Computed values

monoclinic Cd3Al2SnO8 [Cm, #8], neutral vacancy on the aluminum sublattice (V_Al) (site 2 of 2), periodic cell with 28 atoms by PBEsol+D3(BJ) → M_tot per cell 3 μB, maximum spin magnetic moment on a single atom 0.444 μB
hexagonal CoCu [P6_3/mmc, #194], (10-10) slab, 6.5 Å thin film by DFT-PBEsol → N(E) within ~0.2 eV of EF 1.059 states/eV per atom, spin polarisation in the vicinity of the Fermi level -70.18 %, maximum spin magnetic moment on a single atom 1.659 μB
tetragonal Mg2SnZnO4 [I4mm, #107], (110) slab, 4.3 Å thin film by DFT-PBE → electron affinity χ 2.43 eV
trigonal PtNi2CuAl6 [P3m1, #156], (11-20) slab, 8.2 Å thin film by DFT (r2SCAN) → N(E) within ~0.2 eV of EF 0.364 states/eV per atom
TaSe2 [P63/mmc] by PBE+D3(BJ) → a-axis length 3.424 angstrom, lattice parameter c 12.68 angstrom; vs experiment: a = 3.436 Å (2H (C27))
orthorhombic Mn2GaSi [Pmn2_1, #31], (100) slab, 5.8 Å thin film by DFT-PBE → work function Φ 4.46 eV
honeycomb Na2IrO3, aluminum atom occupying an iridium lattice site (Al_Ir), doped with 25% aluminum by DFT (LDA) (remark: doubtful) → N(E) within ~0.4 eV of EF 0.508 states/eV per atom, spin polarisation in the vicinity of the Fermi level -5.45 %, M_tot per cell 0.806 μB
W2MoSi6 [Fmmm], (001) surface, 13.7 Å film by DFT-PBEsol → N(E) within ~0.2 eV of EF 0.426 states/eV per atom
hexagonal Nb2CO [P-6m2, #187], (11-20) slab, 9.0 Å thin film by DFT-PBE → surface energy γ 2.49 J/m^2
monoclinic Pt4SiGe3 [Pm, #6] by MACE-MPA-0 (machine-learned potential) → formation energy from the elements -0.53 eV/atom
trigonal NbSi5C6 [P3m1, #156] by DFT-PBE → N(E) within ~0.4 eV of EF 0.197 states/eV per atom
K2AgP [Cmcm] by DFT-PBE → atomic volume 29.1 Å³ per atom; vs experiment: volume 28.14 Å³/atom (diffraction)
beta-Sn [I4_1/amd, #141], (101) slab, 11.3 Å thin film by DFT-PBE → N(E) within ~0.2 eV of EF 0.470 states/eV per atom
ZnAl2O4 spinel [Fd-3m] by DFT-PBEsol → calculated maximum gap around the Fermi energy 4.301 eV, calculated occupied-unoccupied gap 4.301 eV
rutile CrO2 [P4_2/mnm, #136], (001) slab, 7.2 Å thin film by DFT-PBE → maximum spin magnetic moment on a single atom 2.667 μB
hexagonal PtCu [P-6m2, #187] by optB88-vdW (remark: doubtful: it includes the strain energy of another functional's geometry) → formation energy from the elements -0.14 eV/atom